Computed values

formula, space group, system, functional, remark, result, experiment
La2TiGaO6, P4/mmm, -, PBEsol+U, doubtful, spin polarization near the Fermi level 67.09 %, -
monoclinic CdO8W2Zn, P2, uniaxial strain ∥ [100]: +0.8%, PBE, -, V/N 12 Å³/atom, -
Na3SbSeS3, R3m, -2.25% biaxial strain in the (0001) plane, MACE-MPA-0 (machine-learned potential), -, V/N 25 Å³/atom, -
antifluorite dimagnesium germanide, Fm-3m, 3 GPa, GLLB-SC, -, orientationally averaged effective hole mass (harmonic average) 0.225 m_e, "Mg2Ge (CaF2 type, Fm-3m) at ambient pressure: hole mass 0.31 m_e (two degenerate upper valence bands, single value)"
Li4PCl, R-3m, -, HSE06@PBE, -, computed band-gap energy 1.5 eV, -
rhombohedral lanthanum aluminum oxide, R-3c, +1.6% (0001) biaxial strain, optB88-vdW, -, electron band mass 1.09 m_e, -
chalcopyrite ZGP, -, -, HSE06@PBE, -, computed band-gap energy 1.9 eV, "band gap 2.2 eV (chalcopyrite, 298 K)"
trigonal MoS2Se2V, P3m1, +1.5% (0001) biaxial strain, optB88-vdW, "doubtful: the average over energy may be far from the value at the Fermi level itself, and can even change the other way", electronic DOS in a window of about ±0.2 eV centered on the Fermi energy 0.319 states/eV per atom, -
rhombohedral BiAlO3, R3c, -, AM05, -, computed smallest direct gap 2.989 eV, -
monoclinic indium(II) sulfide (InS), C2/m, -, PBE+D3(BJ), -, smallest separation between any indium atom and another atom 2.549 angstrom, -
monoclinic Ag3Ir3Mo2W4, Pm, -, r2SCAN, -, V/N 15 Å³/atom, -
monoclinic zirconium oxide, -, -, LDA, -, computed band-gap energy 3.4 eV, band gap 5.5 eV
tetragonal Cu2NiZn, P4/mmm, 12 GPa, PBE, -, electronic DOS in a window of about ±0.2 eV centered on the Fermi energy 0.267 states/eV per atom; Fermi velocity averaged over the Fermi surface 6.582 10⁵ m/s, -
monoclinic dicopper tin trisulfide (Cu2SnS3), Cc, -, PBE, -, V/N 21 Å³/atom, volume 20.11 Å³/atom (diffraction)
tetragonal HfO4Sn, I41/a, 4 GPa, MS2, -, V/N 11 Å³/atom, -
rhombohedral B3GaN3Sb, R3m, -, PET-OMat-S (machine-learned potential), -, C44 12.11 GPa; Poisson's ratio (Voigt–Reuss–Hill average) 0.291, -
trigonal C2SiTa, P3m1, "P3m1 ordering, 38% unlike pairs", PET-OMat-S (machine-learned potential), -, aggregate shear-wave velocity VS 3.255 km/s; Debye temperature from elastic constants 468.6 K, -
tetragonal BrCl2CsGe, P4/mmm, -, PBE, -, orientationally averaged effective hole mass (harmonic average) 0.096 m_e, -
monoclinic Ge3Pt4Si, Pm, -, PBE, -, formation energy from the elements -0.5 eV/atom, -
SrCaTi2O6, I-42m, -4.5% biaxial strain in the (001) plane, PBEsol, -, orientationally averaged effective hole mass (harmonic average) 0.785 m_e; energy relative to the unstrained structure 50.16 meV per atom; mean biaxial stress (tension positive) -16.44 GPa, -
NaLaTi2O6, Amm2, on the lattice of NaLaHf2O6, r2SCAN, -, mean NN distance 2.011 angstrom; mean Ti-site bond distance (CN = 6) 2.061 angstrom, -
LaZn2GaAs, P4/nmm, -, PBEsol, -, electronic DOS in a window of about ±0.2 eV centered on the Fermi energy 0.280 states/eV per atom, -
CoFe2O4, Fd-3m, -, PBE+U, -, net magnetic moment μ 1.9 μB per atom, saturation moment per atom 0.529 μB (spinel)
tetragonal titania (TiO2), P42/nmc, using the HfO2 cell parameters, PBEsol+U, -, computed band-gap energy 1.9 eV, "unstrained TiO2 (anatase, I41/amd): band gap 3.25 eV"